Calculated properties

compound	symmetry	case	observed	functional	result
Ga4P2AsSb	Pmm2	-	-	PBE	arithmetic mean of the Voigt and Reuss shear moduli 41.17 GPa; Hill-averaged Young's modulus 101.3 GPa; Voigt-Reuss-Hill Poisson ratio ν_VRH 0.230; empirically estimated Vickers hardness 6.216 GPa; longitudinal sound velocity vl (polycrystalline) 4.988 km/s
copper indium telluride	-	two-dimensional structure	-	SCAN	CBM depth below vacuum 3.9 eV
Ag3CuNi2Sn2	P-4m2	+1.6% uniaxial strain along [100], other dimensions held	-	BLYP	near-Fermi-level density of states (DOS, window half-width ≈ 0.2 eV) 0.457 states/eV per atom
AlAg	No. 187	-	AlAg (R-3m): volume 17.18 Å³/atom (diffraction)	PW91	average volume per atom 17 Å³ per atom
Al3Y2BN6	No. 156	-	-	MACE-MPA-0 (machine-learned potential)	average volume per atom 12 Å³ per atom
Ti3C2Si	P63/mmc	+1.6% biaxial strain in the (0001) plane	unstrained Ti3C2Si (P63/mmc): volume 12.06 Å³/atom (diffraction)	PBEsol	average volume per atom 12 Å³ per atom
ordered GaTe0.5S0.5	No. 69	at 4.5 GPa	-	r2SCAN	longest center-to-vertex distance in the S coordination polyhedron 2.290 Å; dilatation ΔV/V -11.69 %
Na6BiSbO8	P2	-3% biaxial strain in the (100) plane	-	RPBE	calculated smallest valence-to-conduction band gap at the same k-point 1.447 eV
SnNi2Hf2	No. 127	uniaxial strain ε = -0.5% along [001]	-	PBE	average lateral strain 0.178 %
VTiZrN	No. 187	(0001) in-plane biaxial strain of -3%, no out-of-plane cell relaxation	-	vdW-DF2	calculated band gap 0.0 eV
Al2GaF9	No. 123	-	-	AM05	CBM effective mass 0.67 m0
RuZrSr2O6	No. 12	uniaxial strain ε = +0.75% along [100]	-	PBEsol	longest center-to-vertex distance in the Ru coordination polyhedron 1.977 Å; average lateral strain -0.234 %